Calculated properties

crystal	symmetry	system	theory	remark	result	measured
rhombohedral Na2CoSnI6	R3	-	MACE-MPA-0 (machine-learned potential)	-	bulk modulus K 18 GPa	-
orthorhombic iron distannide (FeSn2)	Fmmm	-	PBEsol	-	net magnetization 0.00 μB per atom	-
hexagonal BaZnGa	P6_3/mmc	-	PBEsol	without LO-TO splitting	highest-frequency Γ mode without LO–TO splitting 183 cm-1	-
BeAg2TiSe4	I-4	-	PET-OMat-S (machine-learned potential)	-	bulk modulus K 55 GPa	-
MnAlSn	I4mm	-	r2SCAN	-	VRH shear modulus G 93.62 GPa; VRH Young's modulus 229.6 GPa; C11 240.5 GPa; C12 81.30 GPa; C13 102.7 GPa	-
LaPtAsO	P4/nmm	-	PBEsol	-	formation energy per atom -1.89 eV atom⁻¹	-
tetragonal Cs2AuCdI	P4/nmm	at 2 GPa	PBEsol	-	electronic density of states near the Fermi level (within about 0.2 eV) 0.256 states/eV per atom	-
triclinic CuAgIn2Se2Te2	P1	-	MACE-MPA-0 (machine-learned potential)	-	lowest optical-branch frequency at the BZ center (negative for an imaginary mode) 39.91 cm-1	-
orthorhombic Al3P2As	Imm2	+1% biaxial strain in the (100) plane	PBEsol	-	largest P–ligand distance in the first coordination shell 2.387 Å; (100) out-of-plane strain -0.620 %	-
trigonal Ba3Hf2ZrO9	P-3m1	-	r2SCAN	doubtful	hole effective mass (harmonic mean over directions) 1.281 m_0	-
tetragonal Al2CTe	I-42d	-	LDA	-	computed lowest direct bandgap 0.624 eV	-
CsRbLiRhBr6	P3m1	+3% biaxial strain in the (11-20) plane, other dimensions held	PBEsol	without LO-TO splitting	highest-frequency Γ mode without LO–TO splitting 271 cm-1	-
tetragonal CaSn2Bi	P4/mmm	-	SOGGA	-	computed Eg 0.00 eV	-
tetragonal sodium tetraiodoindate (NaInI4)	I-4	-	PBEsol	without LO-TO splitting	highest-frequency Γ mode without LO–TO splitting 182 cm-1	-
trigonal K2NaRhH6	P-3m1	-	BLYP	-	electron effective mass m* 0.83 m_0	-
GeSi2	P-3m1	+1.5% biaxial strain in the (0001) plane	LDA	-	computed lowest direct bandgap 0.743 eV	-
monoclinic ordered K1.5Na0.5Se2O5	Pm	-	SG4	-	average high-frequency dielectric constant 2.989; n_avg (long-wavelength limit, mean over directions) 1.729	-
MgCO3	P321	+1% uniaxial strain along [0001]	PET-MAD-S 1.6 (machine-learned potential)	-	orientation-averaged phonon thermal conductivity at 300 K 8.421 W/m-K; phonon thermal conductivity κph in the plane normal to c at 300 K 8.954 W/m-K; lattice thermal conductivity in the c direction at 300 K 7.356 W/m-K; isotropic average of the lattice thermal conductivity tensor at 300 K in the absence of isotopic disorder 8.506 W/m-K	unstrained MgCO3 (magnesite, R-3c): thermal conductivity 5.83 W/(m K) (polycrystal, 298 K, average over crystal orientations), thermal conductivity 5.84 W/(m K) (293 K), thermal conductivity 5.82 W/(m K) (298 K, natural)
cubic NbCo2Cu	Fm-3m	on the lattice of NbCo2Al	HSE03	-	electronic density of states near the Fermi level (within about 0.2 eV) 0.444 states/eV per atom; DOS spin polarization near EF -8.77 %; maximum local spin moment 1.970 Bohr magnetons	-
In2AuBi3	Cm	-	HSE06	-	volume per atom 28.3 A^3/atom	-
TiWSeTe3	P3m1	-	r²SCAN+rVV10	-	volume per atom 25.3 A^3/atom	-
tetragonal Cr2Ir5Au	I4/mmm	-	PBEsol	-	mixing energy relative to CrIr3 and CrAu3 in the Pm-3m structure 158.0 meV atom⁻¹; ν_VRH 0.250; polycrystalline longitudinal elastic wave velocity vl 5.428 km/s; isotropic aggregate VS 3.135 km/s; θD from the mean sound velocity 431.5 K	-
tetragonal BeCdSn2P4	I-4	-	r2SCAN	doubtful	εs 12.7	-
monoclinic ordered La3NSe1.5S0.5	C2	-	r2SCAN	-	density 6.377 g/cc; average distance from each atom to its closest neighbor 2.770 Å; cell parameter a 7.090 Å; b-axis lattice constant 12.67 Å; c-axis length 7.083 Å; ∠(a, c) of the conventional cell 112.3 deg	-
rhombohedral YBiO3	R3c	-	MACE-MPA-0 (machine-learned potential)	-	volume per atom 16.3 A^3/atom	-
rhombohedral Sn4PbSi3	R3m	-	BEEF-vdW	-	electronic density of states near the Fermi level (within about 0.2 eV) 0.141 states/eV per atom	-
C16 Zr2Ni	-	-	LDA	-	formation energy per atom -0.36 eV atom⁻¹	formation enthalpy -93.61 kJ/mol (298 K, direct synthesis calorimetry)
Ga7P2As3Sb2	R3m	-	HSE06	-	computed Eg 0.34 eV	-
tetragonal RhPt4Au4	I4/mmm	-	LDA	-	computed Eg 0.00 eV	-
trigonal Al6PAs2Sb3	P3m1	+1.5% biaxial strain in the (0001) plane, other dimensions held	M05	-	computed lowest direct bandgap 1.503 eV	-
cubic Sr2RuInO6	Fm-3m	-	SCAN+rVV10	not the ground state	hole effective mass (harmonic mean over directions) 1.803 m_0; maximum local spin moment 2.019 Bohr magnetons	-
tetragonal TaGaP	P4/nmm	-	PET-MAD-S 1.6 (machine-learned potential)	-	lowest optical-branch frequency at the BZ center (negative for an imaginary mode) 105.3 cm-1	-